{"compound": "bcc nickel", "experiment": "Ni (Fm-3m): volume 10.94 Å³/atom (diffraction)", "method": "PET-OMat-S (machine-learned potential)", "volume [Å^3/atom]": 10.8}
{"compound": "Ba4InNbO8", "space_group": "C2/m", "system": "+3% biaxial strain in the (100) plane, other dimensions held", "method": "PBE", "E_strain [meV/atom]": 18.11, "⟨σ_∥⟩ (tension positive) [GPa]": 5.526}
{"compound": "gallium indium nitride GaIn2N3", "space_group": "Cmcm, No. 63", "method": "PET-MAD-S 1.6 (machine-learned potential)", "volume [Å^3/atom]": 13.5}
{"compound": "Ga3AsSb2", "space_group": "I-4m2, No. 119", "system": "uniaxial strain ε = +1.2% along [001]", "method": "PBEsol0", "calculated minimum vertical band gap [eV]": 1.257}